Simulation summary

1. LaPt4Cu in P-6m2: r2SCAN bulk modulus 179 GPa
2. orthorhombic copper dialuminide in Cmce: r2SCAN+rVV10 bulk modulus 104 GPa; vs measured: CuAl2 (I4/mcm): bulk modulus = 117 GPa (powder, equation of state fit)
3. tetragonal MgZn$_{7}$Pd$_{2}$O$_{10}$ in P$\bar{4}$m2: r2SCAN bulk modulus 153 GPa
4. monoclinic Cs$_{3}$CuSiSe$_{4}$ in Cm: r2SCAN bulk modulus 17 GPa
5. tetragonal Pt$_{2}$PI in P$\bar{4}$m2: r2SCAN bulk modulus 97 GPa
6. RbKBi2O6 in Fm-3m: r2SCAN bulk modulus 103 GPa
7. orthorhombic In$_{2}$GaN$_{3}$ in Cmc2$_{1}$: r2SCAN+rVV10 bulk modulus 161 GPa
8. hexagonal dihafnium sulfide in P6$_{3}$/mmc: r2SCAN bulk modulus 140 GPa